First-principles data

Ag$_{32}$PdSc$_{31}$ (Im$\bar{3}$m, #229) by GGA-PBEsol → D$_{calc}$ 6.69 g/cm³, E$_{hull}$ (compound itself excluded from the hull) 21 meV per atom, electronic density of states at the Fermi level N(E$_F$) 0.80 per eV per atom
ZnNa$_2$Se$_2$ (Ibam, #72) by r2SCAN+rVV10 → D$_{calc}$ 3.89 g/cm³, E$_{hull}$ (compound itself excluded from the hull) 9 meV per atom, E$_{coh}$ 2.97 eV atom⁻¹
W$_4$Nb$_4$Ta (I4/mmm, #139) by r2SCAN meta-GGA → D$_{calc}$ 14.03 g/cm³, E$_{hull}$ (compound itself excluded from the hull) 9 meV per atom, E$_{coh}$ 7.34 eV atom⁻¹, electronic density of states at the Fermi level N(E$_F$) 0.71 per eV per atom
V$_3$NaO$_7$ (Pnma, #62) by r2SCAN meta-GGA → D$_{calc}$ 3.49 g/cm³, E$_{hull}$ (compound itself excluded from the hull) 37 meV per atom, E$_{coh}$ 5.73 eV atom⁻¹
Rh$_5$VMg$_2$B$_2$ (P4/mbm, #127) by r2SCAN+rVV10 → D$_{calc}$ 8.38 g/cm³, E$_{hull}$ (compound itself excluded from the hull) 7 meV per atom, E$_{coh}$ 5.60 eV atom⁻¹, electronic density of states at the Fermi level N(E$_F$) 0.27 per eV per atom
Ba$_7$TiO$_{16}$ (Cm, #8) by GGA-PBEsol → D$_{calc}$ 5.49 g/cm³, E$_{hull}$ (compound itself excluded from the hull) 131 meV per atom
PdNbTe$_5$ (Cmcm, #63) by vdW-DF-cx → D$_{calc}$ 7.35 g/cm³, electronic density of states at the Fermi level N(E$_F$) 0.29 per eV per atom
zinc-blende GaP (F-43m) by r2SCAN+rVV10 → D$_{calc}$ 4.16 g/cm³, E$_{hull}$ (compound itself excluded from the hull) -438 meV per atom, E$_{coh}$ 3.80 eV atom⁻¹; vs experimental value: density = 4.13 g/cm³ (theoretical density), cohesive energy = 3.677 eV per atom (sphalerite, atomization enthalpy at 298 K, emf)
KTlCO3 (P-3m1) by r2SCAN+rVV10 → D$_{calc}$ 5.26 g/cm³, E$_{hull}$ (compound itself excluded from the hull) 8 meV per atom, E$_{coh}$ 4.83 eV atom⁻¹
Sn$_8$MnMg$_7$Cu$_{16}$Te$_{32}$ (I$\bar{4}$2m, #121) by r2SCAN+rVV10 → D$_{calc}$ 5.53 g/cm³, E$_{hull}$ (compound itself excluded from the hull) 27 meV per atom, E$_{coh}$ 3.31 eV atom⁻¹
Zr$_{20}$Si$_{16}$B (P1, #1), spin polarisation off by r2SCAN meta-GGA → D$_{calc}$ 5.62 g/cm³, E$_{coh}$ 6.17 eV atom⁻¹, electronic density of states at the Fermi level N(E$_F$) 0.395 per eV per atom
Ag by r2SCAN+rVV10 → D$_{calc}$ 10.58 g/cm³, E$_{coh}$ 3.17 eV atom⁻¹, electronic density of states at the Fermi level N(E$_F$) 0.255 per eV per atom; vs experimental value: density = 10.5 g/cm³ (cubic close-packed), cohesive energy = 2.96 eV per atom (with the zero-point energy taken out)
Y2Co2In (Cmmm) by r2SCAN meta-GGA → D$_{calc}$ 6.48 g/cm³, E$_{hull}$ (compound itself excluded from the hull) 13 meV per atom, E$_{coh}$ 4.36 eV atom⁻¹, electronic density of states at the Fermi level N(E$_F$) 0.51 per eV per atom
TbRh3Sn2 (P-3m1) by r2SCAN meta-GGA → D$_{calc}$ 10.75 g/cm³, E$_{hull}$ (compound itself excluded from the hull) 69 meV per atom, electronic density of states at the Fermi level N(E$_F$) 0.63 per eV per atom
NbZrTe$_4$ (C2/m, #12) by r2SCAN+rVV10 → D$_{calc}$ 6.68 g/cm³, E$_{hull}$ (compound itself excluded from the hull) 47 meV per atom, E$_{coh}$ 4.55 eV atom⁻¹, electronic density of states at the Fermi level N(E$_F$) 0.54 per eV per atom
Au$_4$Cr (I4/m, #87) by r2SCAN meta-GGA → D$_{calc}$ 16.35 g/cm³, E$_{hull}$ (compound itself excluded from the hull) -5 meV per atom, E$_{coh}$ 3.52 eV atom⁻¹, electronic density of states at the Fermi level N(E$_F$) 0.25 per eV per atom
HfCoGe (Pnma) by r2SCAN meta-GGA → D$_{calc}$ 11.35 g/cm³, E$_{hull}$ (compound itself excluded from the hull) -75 meV per atom, E$_{coh}$ 5.62 eV atom⁻¹, electronic density of states at the Fermi level N(E$_F$) 0.41 per eV per atom
MgB$_2$C$_2$ (Ibam, #72) by r2SCAN meta-GGA → D$_{calc}$ 2.55 g/cm³, E$_{hull}$ (compound itself excluded from the hull) 140 meV per atom, E$_{coh}$ 5.95 eV atom⁻¹
MoTa$_2$O$_6$ (P$\bar{3}$1m, #162) by r2SCAN+U → D$_{calc}$ 8.58 g/cm³, E$_{hull}$ (compound itself excluded from the hull) 143 meV per atom
BiAl(BO3)2 (R-3) by r2SCAN+rVV10 → D$_{calc}$ 5.81 g/cm³, E$_{hull}$ (compound itself excluded from the hull) 6 meV per atom, E$_{coh}$ 6.13 eV atom⁻¹
InMg$_2$PN$_4$ (Pmn2$_1$, #31) by r2SCAN meta-GGA → D$_{calc}$ 4.37 g/cm³, E$_{hull}$ (compound itself excluded from the hull) 8 meV per atom, E$_{coh}$ 4.41 eV atom⁻¹
Cu$_5$LiB$_{12}$O$_{24}$ (I$\bar{4}$, #82) by r2SCAN meta-GGA → D$_{calc}$ 3.78 g/cm³, E$_{hull}$ (compound itself excluded from the hull) 17 meV per atom, E$_{coh}$ 6.02 eV atom⁻¹, electronic density of states at the Fermi level N(E$_F$) 0.26 per eV per atom
AuYTe$_2$ (Cm, #8) by r2SCAN+rVV10 → D$_{calc}$ 7.53 g/cm³, E$_{hull}$ (compound itself excluded from the hull) 43 meV per atom, E$_{coh}$ 4.32 eV atom⁻¹
BeZn$_2$O$_3$ (Cmc2$_1$, #36) by r2SCAN+rVV10 → D$_{calc}$ 5.30 g/cm³, E$_{hull}$ (compound itself excluded from the hull) 16 meV per atom, E$_{coh}$ 4.71 eV atom⁻¹